Calculated properties

crystal; space group; case; functional; remark; result; observed
ordered K₃Ta₀.₅Nb₀.₅O₈; No. 5; -2% isotropic strain within the (001) plane; DFT-PBE; -; "cell parameter a 10.41 Å; unit-cell parameter b 6.762 Å; cell length c 10.82 Å; density 3.371 g cm⁻³; average nearest-neighbor distance 1.850 Å; smallest first-neighbour distance of tantalum 2.018 Å"; -
ZnHgTe2; P3m1; -; DFT-PBEsol; -; "C44 14.73 GPa; Poisson's ratio (Voigt–Reuss–Hill average) 0.329; isotropic aggregate V_P 3.114 km/s; speed of sound (shear waves, polycrystal) 1.571 km/s; Debye temperature (elastic) 166.6 K"; -
Si; No. 221; -2% isotropic strain within the (111) plane; PET-OMAD-S (machine-learned potential); -; "E(ε) − E(0) 3.178 meV per atom; direction-averaged in-plane stress σ_ip (positive for tension) -1.581 GPa"; -
AlScSi₂O₇; No. 5; -; MACE-MPA-0 (machine-learned potential); -; formation enthalpy -3.2 eV per atom; -
PrAu₂Al₂; No. 129; -1.5% isotropic strain within the (110) plane; SevenNet-l3i5 (machine-learned potential); -; "E(ε) − E(0) 2.626 meV per atom; direction-averaged in-plane stress σ_ip (positive for tension) -1.322 GPa"; -
Ba₂LaCu₂TlO₇; No. 25; -; DFT-PBE; -; V/N 16 Å³/atom; -
AgLiH₂O₂; No. 6; -; PET-OMat-S (machine-learned potential); -; V/N 11 Å³/atom; -
V₂Se₅; No. 139; at 6 gigapascals; DFT-PBEsol; -; "density 5.113 g cm⁻³; average nearest-neighbor distance 2.270 Å; smallest first-neighbour distance of selenium 2.164 Å; longest Se–X distance (X = first-shell neighbor) 2.349 Å; relative volume change -31.10 %"; -
PbSnCS; No. 156; -; rev-vdW-DF2; -; formation enthalpy 0.4 eV per atom; -
NbNi₄; No. 87; -; MACE-MPA-0 (machine-learned potential); -; V/N 12 Å³/atom; -
h-BN; P63/mmc; -; SevenNet-0 (machine-learned potential); doubtful: it includes the strain energy of another functional's geometry; formation enthalpy -1.3 eV per atom; formation enthalpy = -60.7 kcal/mol (hexagonal, 298 K, combustion calorimetry)
ordered NbW₀.₅Mo₁.₅; No. 35; (001) in-plane biaxial strain of -3%, no out-of-plane cell relaxation; DFT (LDA); -; density of states within about 0.2 eV of the Fermi energy 0.504 states/eV per atom; -
Ti₂NbMo₃; No. 65; -; DFT-PBEsol; -; longest Ti–X distance (X = first-shell neighbor) 3.168 Å; -
ordered Sn₀.₅Ge₀.₅Se₀.₂₅Te₀.₇₅; -; 2D sheet, strained +0.8% along both in-plane axes; r²SCAN+rVV10; -; calculated lowest direct band-gap energy E_dir 0.413 eV; -
PtCuSn₂; No. 164; -; DFT-PBEsol; -; lowest optical phonon frequency at Γ (imaginary shown as negative) 100.7 cm⁻¹; -
WTiO₄; No. 65; +1.5% strain applied along the [100] axis; DFT-PBE; -; V/N 11 Å³/atom; -
W₂RhCo₅; No. 38; +2% isotropic strain within the (100) plane; PET-OMat-S (machine-learned potential); -; V/N 12 Å³/atom; -
TaSi₄C₅; No. 160; -; GFN1-xTB (tight binding); -; V/N 12 Å³/atom; -
ordered AlP₀.₅As₀.₅; No. 156; +1% isotropic strain within the (0001) plane; DFT-PBE; -; ε_⊥ (normal to the (0001) plane) -0.452 %; -
cubic BaZrO₃; -; -0.8% strain applied along the [110] axis; SevenNet-0 (machine-learned potential); -; V/N 15 Å³/atom; unstrained BaZrO3 (Pm-3m): volume = 14.73 Å³/atom (diffraction)
clinopyroxene CaFeSi₂O₆; -; -; DFT-PBEsol; doubtful: the gap is so narrow that the bands may be inverted; CBM effective mass 4.82 m_e; -
NbW; No. 166; -; PET-OMAD-S (machine-learned potential); -; V/N 17 Å³/atom; -
Ta₂O₅; No. 65; +1% isotropic strain within the (100) plane; HSE06@PBE; -; calculated bandgap energy 4.0 eV; unstrained Ta2O5 (phase not stated): band gap = 4.2 eV (300 K)
AlN; No. 216; +2.4% uniaxial deformation along [111], cell otherwise fixed; PW91; -; "E(ε) − E(0) 8.091 meV per atom; uniaxial normal stress (compression negative) 9.930 GPa"; -